beta-Sn3N4 by B3LYP -> theoretical energy gap 1.74 eV; vs experimental value: Sn3N4 (γ, spinel, Fd-3m): band gap = 1.6 eV (direct, approximate)
CuHFCl [R3m], atomically thin sheet, 3-layer by PBE+D3(BJ) -> theoretical energy gap 0.00 eV
In3NAs2 [Imm2], (100) face, film 4.0 angstroms in thickness by HSE03 -> theoretical energy gap 2.12 eV
TaMoCN [P3m1], (11-20) face, film 4.4 angstroms in thickness by PBE -> theoretical energy gap 0.00 eV
beta-SrSi2, (110) face, film 6.2 angstroms in thickness by PBE+D3 -> theoretical energy gap 0.00 eV; vs experimental value: bulk SrSi2 (SrSi2 type, P4332): band gap = 0.04 eV (thermal gap from carrier density at 180-300 K, Hall carrier density)
γ-GaSe [R3m], atomically thin sheet, 1 ML by HSE06@PBE -> theoretical energy gap 2.85 eV; vs experimental value: GaSe (R3m): band gap = 2.3 eV (film, doped, 3 layers, 77 K, Scanning tunnelling spectroscopy)
Na2H6SnO6 [R-3] by PBE0@PBE -> theoretical energy gap 5.94 eV
monoclinic CoGe, (100) face, film 5.7 angstroms in thickness by MS2 -> theoretical energy gap 0.00 eV; vs experimental value: bulk CoGe (P213): band gap = 0 eV (metallic, no gap)